PBEsol run on double perovskite InNaCs2F6 finished: ρ = 4.925 g cm⁻³, mean nearest-neighbour distance = 2.327 Å, unit-cell edge length a = 8.871 Å, mean bond length between the Na site and its 6 nearest neighbours = 2.343 Å [experiment: density 4.87 g/cm³ (K2NaCrF6 type, X-ray density), a = 8.905 Å (K2NaCrF6 type, Guinier powder X-ray diffraction)]
PBEsol run on bridgmanite (MgSiO3) [Pnma] finished: ρ = 4.072 g cm⁻³, mean nearest-neighbour distance = 1.839 Å, unit-cell edge length a = 4.944 Å, lattice constant b = 6.917 Å, unit-cell parameter c = 4.789 Å, shortest Mg–X distance (X any atom) = 2.020 Å [experiment: density 4.11 g/cm³ (orthorhombic perovskite, synthesized at high pressure), a = 4.929, b = 6.9, c = 4.779 Å (diffraction, on the paper's own axes)]